Simulation summary

## C6H15Cl3CuN2O (space group Pna21), at 1 GPa
B1WC results
maximum atom-resolved spin moment: 0.626 Bohr magnetons

## alpha-ferric oxide (space group R-3c), at 2.5 gigapascals
HSE06 hybrid DFT results
remark: doubtful: the result may owe much to the strain of another method's geometry
maximum atom-resolved spin moment: 1.011 Bohr magnetons
experiment: Fe2O3 (α, R-3c) at ambient pressure: ordered moment 4.9 μB (for Fe)

## Cr1 Cu2 Ga1 O4 (space group P-3m1), 120-degree spiral spin configuration
HSE06 hybrid DFT results
maximum atom-resolved spin moment: 2.857 Bohr magnetons
ΔE relative to the FM-initialised state: -9.297 meV per Cr atom

## Co1 F6 Sn1 (space group R-3)
AM05 results
maximum atom-resolved spin moment: 2.569 Bohr magnetons

## Cl8 Mn3 Na2 (space group R-3m), FM configuration
HSE06 hybrid DFT results
maximum atom-resolved spin moment: 4.567 Bohr magnetons

## ScVTa2O8 (space group P2), -3% biaxial strain in the (001) plane
SCAN+rVV10 results
maximum atom-resolved spin moment: 1.814 Bohr magnetons

## H2V2O5 (space group C2/m), +2.4% biaxial strain in the (001) plane, other dimensions held
r2SCAN meta-GGA results
maximum atom-resolved spin moment: 1.068 Bohr magnetons
E_strained − E_unstrained: 6.851 meV atom⁻¹
average in-plane stress (tensile positive): 5.149 GPa

## CaCrCoC2 (space group I-4m2), spins parallel
r²SCAN-L results
remark: doubtful
maximum atom-resolved spin moment: 1.034 Bohr magnetons

## Ag2 F6 Re1 (space group P-3m1)
HSE06 hybrid DFT results
maximum atom-resolved spin moment: 1.518 Bohr magnetons

## Ba3FeSn2O9 (space group P-3m1), +1.6% uniaxial strain along [11-20]
HSE06 hybrid DFT results
maximum atom-resolved spin moment: 3.824 Bohr magnetons

## C7H7Cl2CuN7 (space group P-1)
PBEsol+SOC results
maximum atom-resolved spin moment: 0.508 Bohr magnetons
max. abs. orbital moment on a single atom: 0.069 Bohr magnetons

## C1 O5 Pu1 Rb1 (space group P63/mmc)
HSE06 hybrid DFT results
maximum atom-resolved spin moment: 3.259 Bohr magnetons

## Cs2 I6 Ru1 (space group Fm-3m), at the lattice parameters of Rb2RuI6
DFT (PBEsol) results
maximum atom-resolved spin moment: 1.212 Bohr magnetons

## Fe3In (space group Fm-3m)
DFT (PBEsol) results
maximum atom-resolved spin moment: 2.454 Bohr magnetons

## Na1 O3 Ru1 (space group R-3c)
HSE06 hybrid DFT results
remark: not the ground state; doubtful
maximum atom-resolved spin moment: 1.995 Bohr magnetons

## RbMgCrCl6 (space group P312), on the lattice of RbMgCrBr6
M08-HX results
maximum atom-resolved spin moment: 3.098 Bohr magnetons

## Cr1 Fe1 O6 Sr4 (space group C2/m), uniaxial ε_[001] = +1.6%, ε⊥ = 0
vdW-DF2 results
maximum atom-resolved spin moment: 3.131 Bohr magnetons

## Br12 Os1 Te2 (space group C2/m)
HSE12s results
maximum atom-resolved spin moment: 1.508 Bohr magnetons

## Dy1 Se2 Tl1 (space group R-3m)
HISS results
remark: doubtful: the run may have ended in a false, metastable or unconverged electronic or spin state
maximum atom-resolved spin moment: 4.816 Bohr magnetons

## Cu1 Mn1 O2 (space group P-1), +2% [100] uniaxial strain
PBEsol+SOC results
maximum atom-resolved spin moment: 3.530 Bohr magnetons
max. abs. orbital moment on a single atom: 0.017 Bohr magnetons
experiment: unstrained Cu1 Mn1 O2 (triclinic, magnetically ordered, P-1): ordered moment 3.05 μB (powder, for Mn, earlier neutron diffraction)

## Mn1 O4 Rb3 (space group I-42m), at 0.5 gigapascals
r2SCAN meta-GGA results
maximum atom-resolved spin moment: 1.697 Bohr magnetons

## Cl6 K1 Ni1 Rh1 (space group P-31c)
rMGGAC results
maximum atom-resolved spin moment: 1.656 Bohr magnetons

## Cr1 I6 K1 Rb2 (space group P-3m1)
r²SCAN0 results
maximum atom-resolved spin moment: 3.341 Bohr magnetons

## Cu1 F2 O3 W1 (space group P21/m), at 4 gigapascals
HSE06 hybrid DFT results
maximum atom-resolved spin moment: 0.806 Bohr magnetons

## Ag1 Cl6 Mn1 Sn1 Tl1 (space group R3), at the lattice parameters of TlAgMnSnBr6
HSE06 hybrid DFT results
maximum atom-resolved spin moment: 4.593 Bohr magnetons
median energy of optical transitions: 7.777 eV

## Cs1 F6 Mn1 V1 (space group P312)
EV93 results
maximum atom-resolved spin moment: 4.578 Bohr magnetons

## Ag2 Ni1 Pd9 (space group P4/mmm), (001)-plane biaxial strain: -3%
DFT (PBEsol) results
remark: doubtful: the k-mesh, or the interpolation on it, may be too coarse
maximum atom-resolved spin moment: 0.750 Bohr magnetons

## Ag1 F6 Ru1 (space group P-31c), at 20 gigapascals
HSE06 hybrid DFT results
maximum atom-resolved spin moment: 1.773 Bohr magnetons

## Sr2NiF6 (space group P-3m1)
WC results
maximum atom-resolved spin moment: 1.638 Bohr magnetons

## Cr1 Cs2 F4 (space group I4/mmm)
r²SCAN+rVV10 results
remark: not the ground state
maximum atom-resolved spin moment: 3.293 Bohr magnetons

## Sr3MgFe2O9 (space group P-3m1), on the lattice of Ba3MgFe2O9
DFT (PBEsol) results
maximum atom-resolved spin moment: 2.291 Bohr magnetons

## O6 Ru1 Sr1 Te1 (space group P-31c)
N12 results
maximum atom-resolved spin moment: 1.414 Bohr magnetons
energy difference ΔE with respect to the P312 ordered configuration: 0.004 meV atom⁻¹